DFT results

Calculations on Rb3Ti3O(PO4)3(P2O7) (Pca21) with GGA-PBE yield a unit cell dimension a of 18.624 Å, a b of 6.372 Å and a lattice constant c of 15.036 Å. Experimentally, it has a = 18.297, b = 6.304, c = 14.794 Å (orthorhombic, single crystal, 296.15 K, single-crystal XRD, on the paper's own axes).